AgF2 in Immm by DFT (LDA) -> calculated E_g 0.00 eV [measured: AgF2 (alpha-AgF2, Pbca): band gap = 2.2 eV (ceramic, spectroscopic ellipsometry)]
15R-silicon carbide, Cd_Si defect (site 5 of 5), 1/35 substitution by DFT (r2SCAN) -> a-axis length 3.094 Å, c lattice constant 37.93 Å, mean distance between the dopant and its 4 nearest neighbours 2.170 Å, lattice volume change on a per-atom basis 1.447 %